Simulation summary

When v_S⁰ in a sheet of tungsten disulfide (cell size N_atoms = 36) is calculated with GGA-PBEsol, the ionization energy is 5.7 eV.

When CdS (P63mc) is measured, the ionisation energy is 7.26 eV (photoemission). When the hexagonal cadmium sulfide(10-10) surface (10.7 Å thick layer) is calculated with GGA-PBEsol, the ionization energy is 5.9 eV.